{"formula": "AgAu", "sg": "P4/nmm", "xc": "PBEsol", "electron-phonon resistivity at 300 K [μΩ-cm]": 2}
{"formula": "LaAg2InO4", "sg": "P-3m1", "xc": "B3PW91", "calculated smallest direct gap [eV]": 2.931}
{"formula": "BaCaScTaO6", "sg": "F-43m", "xc": "r2SCAN", "enthalpy of formation [eV atom⁻¹]": -3.4}
{"formula": "PbLaO2F", "sg": "P21/m", "xc": "SevenNet-0 (machine-learned potential)", "volume per atom [A^3/atom]": 20}
{"formula": "TiSnTe", "sg": "P4/nmm", "case": "on the lattice of ZrSnTe", "xc": "rSCAN", "calculated electronic band gap [eV]": 0.0}
{"formula": "ordered CdS0.2Te0.8", "sg": "I-4m2", "xc": "r2SCAN", "arithmetic mean of the Voigt and Reuss shear moduli [GPa]": 14.36, "E_Hill [GPa]": 38.85, "elastic modulus C11 [GPa]": 68.68, "elastic modulus C12 [GPa]": 26.86, "elastic modulus C13 [GPa]": 37.95}
{"formula": "BiSeCl", "sg": "P3m1", "xc": "HSE06+D3", "crystallographic density Dx [g/cc]": 5.881, "nearest-neighbor distance averaged over all atoms [Å]": 2.857, "lattice parameter along the a axis [Å]": 4.098, "unit cell dimension c [Å]": 6.278, "avg. NN distance at the Bi site (6 neighbors) [Å]": 2.874}
{"formula": "Ba2GaAl7", "sg": "P-4m2", "xc": "HSE06", "volume per atom [A^3/atom]": 23}
{"formula": "GaSb3Se4Te2", "sg": "R3m", "case": "+0.8% biaxial strain in the (0001) plane", "xc": "r²SCAN+rVV10", "strain perpendicular to the (0001) plane [%]": -0.880}
{"formula": "Sr2BiH2", "sg": "I4/mmm", "xc": "SevenNet-0 (machine-learned potential)", "remark": "doubtful: it relaxed to a cell whose proportions differ from the given one's by over 8%", "arithmetic mean of the Voigt and Reuss shear moduli [GPa]": 17.45, "E_Hill [GPa]": 44.44, "elastic modulus C11 [GPa]": 56.59, "elastic modulus C12 [GPa]": 28.22, "elastic modulus C13 [GPa]": 21.84, "elastic modulus C33 [GPa]": 42.41}
{"formula": "V2PdN", "sg": "P63/mmc", "xc": "PBEsol", "remark": "without LO-TO splitting", "top zone-centre optical mode [cm⁻¹]": 661}
{"formula": "VMoO2", "sg": "R-3m", "xc": "PBEsol", "enthalpy of formation [eV atom⁻¹]": -1.6}
{"formula": "Na3AuO", "sg": "Pm-3m", "case": "(001) in-plane biaxial strain of +3%", "xc": "HSE06", "calculated electronic band gap [eV]": 1.8}
{"formula": "GaB2N2P", "sg": "I-4m2", "xc": "PBE0", "calculated electronic band gap [eV]": 2.7}
{"formula": "ScKTe2", "sg": "R3m", "xc": "SevenNet-0 (machine-learned potential)", "enthalpy of formation [eV atom⁻¹]": -1.2}
{"formula": "Cd3Sn3S2Se4", "sg": "P-3m1", "xc": "MS-B86bl", "remark": "doubtful: it includes the strain energy of another functional's geometry", "enthalpy of formation [eV atom⁻¹]": -0.4}
{"formula": "TaCoAl5", "sg": "P4/mmm", "xc": "r2SCAN", "lattice parameter along the a axis [Å]": 4.041, "unit cell dimension c [Å]": 6.493, "crystallographic density Dx [g/cc]": 5.871, "nearest-neighbor distance averaged over all atoms [Å]": 2.517}
{"formula": "K2Li3I5", "sg": "C2/m", "xc": "MACE-MPA-0 (machine-learned potential)", "volume per atom [A^3/atom]": 36}
{"formula": "Sc2CF2", "sg": "P-3m1", "xc": "PBEsol", "compression modulus [GPa]": 52}
{"formula": "RhPt2Mg3", "sg": "P4/mmm", "xc": "rVV10", "electronic density of states near the Fermi level (within about 0.2 eV) [states/eV per atom]": 0.287}
{"formula": "MgZnO2", "sg": "R3m", "case": "+1% biaxial strain in the (0001) plane", "xc": "PBEsol", "remark": "without LO-TO splitting", "top zone-centre optical mode [cm⁻¹]": 535}
{"formula": "Cd3Pt6CoNi2", "sg": "C2/m", "xc": "MACE-MPA-0 (machine-learned potential)", "lowest zone-center optical phonon frequency (negative if imaginary) [cm⁻¹]": 36.23}
{"formula": "AlN", "sg": "Fm-3m", "case": "-0.5% biaxial strain in the (001) plane", "xc": "PET-OMat-S (machine-learned potential)", "volume per atom [A^3/atom]": 8, "experiment": "unstrained AlN (P63mc): volume 10.43 Å³/atom (diffraction)"}
{"formula": "TaPtAl", "sg": "F-43m", "case": "uniaxial strain ε = -3.6% along [110]", "xc": "EAM (force field)", "volume per atom [A^3/atom]": 19}
{"formula": "Ca2AuO2Br", "sg": "R-3m", "xc": "r²SCAN+D3(BJ)", "calculated smallest direct gap [eV]": 3.251}
{"formula": "ScHfZn4", "sg": "P4/mmm", "xc": "SOGGA", "electronic density of states near the Fermi level (within about 0.2 eV) [states/eV per atom]": 0.662}
{"formula": "ordered Mg0.75Hg0.25S", "sg": "P-43m", "xc": "PET-OMAD-S (machine-learned potential)", "arithmetic mean of the Voigt and Reuss shear moduli [GPa]": 16.52, "E_Hill [GPa]": 45.18, "elastic modulus C11 [GPa]": 69.43, "elastic modulus C12 [GPa]": 50.70, "elastic modulus C44 [GPa]": 24.14, "VRH Poisson's ratio": 0.368}
{"formula": "Rh4Sn3Pb5", "sg": "P-43m", "xc": "LAK", "remark": "doubtful", "mixing enthalpy with respect to Fm-3m RhSn2 and Fm-3m RhPb2 [meV per atom]": 32.41}
{"formula": "ordered CdSe0.625Te0.375", "sg": "P3m1", "xc": "PBEsol", "volume per atom [A^3/atom]": 30}
{"formula": "NaCl-type InAs", "xc": "GFN1-xTB (tight binding)", "volume per atom [A^3/atom]": 20, "experiment": "InAs (F-43m): volume 27.79 Å³/atom (diffraction)"}
{"formula": "Pb3S2I2", "sg": "C2/m", "xc": "RPA@r²SCAN", "enthalpy of formation [eV atom⁻¹]": -0.8}
{"formula": "ordered YTe0.5S0.5", "sg": "R-3m", "xc": "PBEsol", "elastic modulus C13 [GPa]": 60.27, "elastic modulus C33 [GPa]": 130.9, "elastic modulus C44 [GPa]": 63.18, "ħω_p (directional average) [eV]": 2.445, "free-carrier plasma energy in the ab plane [eV]": 2.837, "(ρλ)_avg over directions [10⁻¹⁶ Ω m²]": 39.26}